First-principles data

a learned potential, which relaxed it where DFT didn't run on Na8MnO [P-3m1, No. 164] finished: volume after relaxation with a machine-learning potential only = 30.55 Å^3/atom, ML-potential formation energy at its own relaxed geometry = -0.354 eV/atom, energy above hull after MLIP-only relaxation = 76 meV/atom
r²SCAN run on K3NbO2(O2)2 [P-42m, No. 111] finished: ρ_calc = 2.98 g/cm3, crystal binding energy relative to isolated atoms = 4.46 eV/atom
r²SCAN run on LN [I4/m, No. 87] finished: E_form = -2.60 eV/atom; vs expt.: LiNbO3 (R3c): formation enthalpy -1338 kJ/mol
r²SCAN run on BaYbMg4P4 [P-3m1, No. 164] finished: volume per atom = 22.9 Å^3/atom
r2SCAN+rVV10 run on NbSeSCl2 [C2/m, No. 12] finished: volume per atom = 22.6 Å^3/atom
r²SCAN run on Sr4Rh3 [I-43d] finished: E_form = 0.02 eV/atom
PBE run on potassium hexabromoplatinate [P21/c, No. 14] finished: volume per atom = 33.2 Å^3/atom; vs expt.: K2PtBr6 (Fm-3m): volume 30.80 Å³/atom (diffraction)
HSE06+D3 run on ZnGa2SiSb4 [I-4, No. 82] finished: calculated E_g (direct) = 0.85 eV, ρ_calc = 5.54 g/cm3, E_hull (compound itself excluded from the hull) = 39 meV/atom
r2SCAN+U run on LiFe2O3 [P-1] finished: CBM spin splitting = 0.00 eV
r²SCAN run on Tl2PtSe2 [Pbam] finished: net magnetization = 0.00 Bohr magnetons per atom
r2SCAN+U run on MnTi2GeO6 [R3, No. 146] finished: highest magnetic moment on any atom = 4.20 μ_B, magnetization = 0.00 T, energy by which FM order is favored over the best competing order = -1 meV per magnetic atom
r²SCAN run on LiPd2Sn6 [P4/mbm] finished: net magnetization = 0.00 Bohr magnetons per atom
GW (G0W0 from r2SCAN) run on boron thiophosphate [I-4, No. 82], start: r²SCAN finished: calculated E_gap = 3.83 eV; vs expt.: BPS4 (alloy, Ibam): band gap 3.3 eV (UV-vis-NIR spectroscopy)
r²SCAN run on NaAgSe [P42/mmc, No. 131] finished: volume per atom = 23.1 Å^3/atom
HSE06 run on NiFe2TiO6 [R3] finished: calculated E_g (direct) = 3.34 eV, ρ_calc = 5.19 g/cm3
r2SCAN+rVV10 run on Cs3Bi2Cl9 [R3m] finished: volume per atom = 32.3 Å^3/atom
PBE run on ThCoSb [F-43m, No. 216] finished: ρ_calc = 9.88 g/cm3, E_hull (compound itself excluded from the hull) = -51 meV/atom, crystal binding energy relative to isolated atoms = 5.36 eV/atom
r2SCAN+rVV10 run on MgGaOBr2F [P-1, No. 2] finished: E_form = -2.00 eV/atom
PBE run on Cs4FeO4 [I-4, No. 82] finished: volume per atom = 26.6 Å^3/atom
r2SCAN+rVV10 run on Co3Hf3SbTe3 [R3m] finished: ρ_calc = 9.58 g/cm3, E_hull (compound itself excluded from the hull) = 54 meV/atom, crystal binding energy relative to isolated atoms = 5.18 eV/atom
r²SCAN run on ZrIrSn [F-43m] finished: volume per atom = 21.5 Å^3/atom; vs expt.: ZrIrSn (P-62m): volume 18.88 Å³/atom (diffraction)
r²SCAN run on V4O9 [Cm, No. 8] finished: volume per atom = 10.5 Å^3/atom; vs expt.: V4O9 (Pnma): volume 11.76 Å³/atom (diffraction)
HSEsol run on CsTl2Cl6 [Fd-3m, No. 227] finished: calculated E_gap = 0.00 eV
r²SCAN run on PtPb2 [I4/mmm, No. 139] finished: volume per atom = 25.5 Å^3/atom